Calculated properties

Calculations on BaPtSb (space group P-6m2, #187) with anisotropic Eliashberg theory in r²SCAN yield a superconducting transition temperature from anisotropic Eliashberg theory with the r2SCAN functional of 1.9 K. Experimentally, BaPtSb (P-6m2) has a superconducting temperature of 1.64 K (by heat capacity, on single crystals).
With anisotropic Eliashberg theory in r²SCAN, we obtain for Sr2GaSn (space group Amm2) a superconducting transition temperature from anisotropic Eliashberg theory with the r2SCAN functional of 0.0 K.
With anisotropic Eliashberg theory in r²SCAN, we obtain for Ca3Hg2 (space group P4/mbm, #127) a superconducting transition temperature from anisotropic Eliashberg theory with the r2SCAN functional of 0.0 K.
Calculations on YZrNbH3 (space group P4/nmm, #129) with anisotropic Eliashberg theory in r²SCAN yield a superconducting transition temperature from anisotropic Eliashberg theory with the r2SCAN functional of 4.2 K.